Rb3Tm2Cu4Br13 (Pn-3): theory against experiment

Volume: calculated: r2SCAN+rVV10 29.34 Å³/atom | experiment: 30.37 Å³/atom (diffraction)